DFT results

[LDA] Al, input structure in space group I4/mmm: compression modulus = 84 GPa [experiment: bulk modulus 70 GPa]
[PBE+D3] Sn2SSe3 in P-3m1, +1% biaxial strain in the (0001) plane, other dimensions held: electron band mass = 0.33 m_e
[PBEsol] V3TaO8 in Cmmm, under biaxial strain of +0.8% in the (100) plane: unit cell dimension a = 6.470 angstrom, cell parameter along the b axis = 6.574 angstrom, lattice constant c = 5.846 angstrom, volumetric mass density = 6.168 g cm⁻³, mean nearest-neighbor separation = 1.943 angstrom, minimum first-shell distance around Ta = 1.993 angstrom
[GW (G₀W₀@PBEsol)] half-Heusler SnAuSc: theoretical E_g (direct) = 1.449 eV
[PBE] PdTe2 in P-3m1, +1% biaxial strain in the (0001) plane: strain perpendicular to the (0001) plane = -1.105 %
[PET-MAD-S 1.6 (machine-learned potential)] Zn3SeTe2 in Imm2: softest optical mode frequency at q = 0 (negative if unstable) = 59.61 1/cm
[PBE] Mg4SeTe3 in P3m1, +0.5% biaxial strain in the (0001) plane: cell volume per atom = 32.6 Å3/atom
[rVV10] HfSTe in P3m1: softest optical mode frequency at q = 0 (negative if unstable) = 83.50 1/cm
[PET-OMat-S (machine-learned potential)] CoHfO3 in R-3: stiffness matrix element C44 = 53.19 GPa, VRH Poisson's ratio = 0.327, polycrystalline longitudinal sound velocity = 5.335 km s⁻¹, isotropic aggregate V_S = 2.705 km s⁻¹, θ_D from elastic constants = 397.5 K
[HSE06] Ta2O5 in Pbam: theoretical E_g (direct) = 4.367 eV [experiment: Ta2O5 (Amm2): band gap 4.0 eV (powder, diffuse reflectance)]
[PBE] MnBr2 in C2/m, at 1 GPa: highest spin magnetic moment among all atomic sites = 4.275 Bohr magnetons [experiment: MnBr2 (CdI2 type, P-3m1) at ambient pressure: ordered moment 5 μB (for Mn)]
[GFN1-xTB (tight binding)] TiO2(B) in C2/m: cell volume per atom = 10.6 Å3/atom [experiment: TiO2 (P42/mnm): volume 10.38 Å³/atom (diffraction)]
[PBE+D3(BJ)] In2SeS in P-6m2, +1% biaxial strain in the (0001) plane: strain perpendicular to the (0001) plane = -0.709 %
[MACE-MPA-0 (machine-learned potential)] Ga4Na in I4/mmm, under biaxial strain of -2.4% in the (001) plane (remark: without LO-TO splitting): highest Γ-point phonon frequency = 222 1/cm
[LDA] InAl3C3 in P-6m2, +1% uniaxial strain along [0001]: density of states N(E) averaged over approximately E_F ± 0.2 eV = 0.278 states/eV per atom
[EAM (force field)] PtW2 in Fm-3m (remark: without LO-TO splitting): highest Γ-point phonon frequency = 168 1/cm
[PBE] WTiTaC3 in I4mm: formation enthalpy = -0.52 eV per atom
[PET-MAD-S 1.6 (machine-learned potential)] HfSi2 in Fddd, on the lattice of VSi2 (remark: without LO-TO splitting): highest Γ-point phonon frequency = 518 1/cm
[PBEsol] MnFeCo2 in Imm2: density of states N(E) averaged over approximately E_F ± 0.2 eV = 0.974 states/eV per atom, average v_F = 2.833 10⁵ m/s, spin polarization near the Fermi level = 11.95 %, highest spin magnetic moment among all atomic sites = 2.728 Bohr magnetons
[PBE] B1 YSb: unit cell dimension a = 6.205 angstrom, volumetric mass density = 5.858 g cm⁻³, mean nearest-neighbor separation = 3.102 angstrom [experiment: a = 6.163 Å (rock salt, powder XRD refinement), density 5.97 g/cm³ (298 K)]
[rev-vdW-DF2] SnGeSeTe in Pmn2_1, under biaxial strain of -1.5% in the (010) plane: ΔE vs. the undeformed cell = 3.499 meV per atom, mean in-plane stress (negative in compression) = -1.311 GPa
[PBE+U] V3InO8 in Pnnm: unit cell dimension a = 6.549 angstrom, cell parameter along the b axis = 8.633 angstrom, lattice constant c = 5.741 angstrom
[PBEsol] ordered Hg0.5Zn0.5O in R3m: unit cell dimension a = 3.330 angstrom, lattice constant c = 17.80 angstrom, volumetric mass density = 8.682 g cm⁻³, mean nearest-neighbor separation = 2.012 angstrom
[PBEsol] β-tridymite SiO2, -2% uniaxial strain parallel to [1-100]: cell volume per atom = 17.0 Å3/atom [experiment: unstrained SiO2 (P63/mmc): volume 15.23 Å³/atom (diffraction)]
[r²SCAN] Sn3S2Se in C2/m, C2/m ordering (remark: doubtful: it includes the strain energy of another functional's geometry): formation enthalpy = -0.41 eV per atom
[r²SCAN] SnVSe4, nanosheet, uniaxially strained in-plane by -2%, normal to a shortest lattice vector (remark: doubtful): magnetic moment per atom = 0.17 μ_B/atom
[PET-MAD-S 1.6 (machine-learned potential)] ordered Na0.4Li0.6F in I4/mmm (remark: without LO-TO splitting): highest Γ-point phonon frequency = 595 1/cm
[PBEsol] ordered Si0.5Sn0.5 in P6_3mc: volumetric mass density = 4.537 g cm⁻³, mean nearest-neighbor separation = 2.590 angstrom, unit cell dimension a = 4.223 angstrom, lattice constant c = 6.958 angstrom, Sn-site bond length averaged over the 4 nearest neighbours = 2.594 angstrom
[PBE+U] Sr2VNbO6 in P4/mmm, -2.25% biaxial strain in the (001) plane: magnetic moment per atom = 0.20 μ_B/atom
[PBE] orthorhombic ZnGeN2 in Pna21, -1.5% biaxial strain in the (100) plane, other dimensions held: mean nearest-neighbor separation = 1.908 angstrom, minimum first-shell distance around N = 1.867 angstrom, distance from N to its farthest first-shell neighbor = 2.041 angstrom
[PET-OMAD-S (machine-learned potential)] ZnSiN2 in R3m, under biaxial strain of +1.5% in the (10-10) plane: cell volume per atom = 10.7 Å3/atom
[optB88-vdW] TaNb2VC4 in R3m, +1.5% strain along the [0001] axis, no transverse cell relaxation: density of states N(E) averaged over approximately E_F ± 0.2 eV = 0.414 states/eV per atom